Calculated properties

Q: What does PBEsol give for α-quartz GeO2 (space group P3221)?
A: The average volume per atom is 13.6 Å3/atom.
In experiments on it, the volume is 13.54 Å³/atom (298 K, diffraction).

Q: What does SevenNet-0+D3(BJ) (machine-learned potential) give for Ca3Cl2Ga2O5 (space group I4/mmm) (under uniaxial strain of +2% in the [110] direction)?
A: The average volume per atom is 14.1 Å3/atom.